First-principles data

We ran AM05 on Sc₄BiSe₃ (space group I4/mmm) and found that its average volume per atom is 21.6 Å^3/atom.

When Sr2Cu2ZrSe5 (space group C2/m) (+3% uniaxial strain along [010]) is calculated with r2SCAN, the E_strain is 6.383 meV per atom and the applied uniaxial stress (σ > 0 for tension) is 2.919 GPa.

We ran PBEsol+DMFT on IrCo₂Cu₂Al (space group Imm2) and found that its largest paramagnetic-state d-shell local moment at long times is 1.032 Bohr magnetons, its highest instantaneous on-site magnetic moment of the d electrons is 1.646 Bohr magnetons and its quasiparticle mass enhancement factor m*/m_b is 2.703.

We ran r2SCAN on cubic perovskite SrNbO₃ ((001) in-plane biaxial strain of +1%) and found that its average volume per atom is 13.4 Å^3/atom. Measurements on unstrained SrNbO3 (Pnma) find a volume of 13.07 Å³/atom (diffraction).

When Mn₃Co₂Ni₇ (space group Pmmm) (at a pressure of 12 GPa) is calculated with LDA, the total magnetic moment per atom is 0.97 μB/atom.

We ran HSE06 on Hg₃MgS₂Se₂ (space group Cmm2) and found that its theoretical bandgap energy is 0.99 eV.

When CsBe4Bi3 (space group P4/mmm) is calculated with M06-SX (remark: doubtful: the gap is so narrow that the bands may be crossed or inverted), the theoretical bandgap energy is 0.13 eV.

We ran evGW0@r2SCAN on Li₃NbO₄ (space group I4̄3m) and found that its theoretical min. direct gap is 6.670 eV.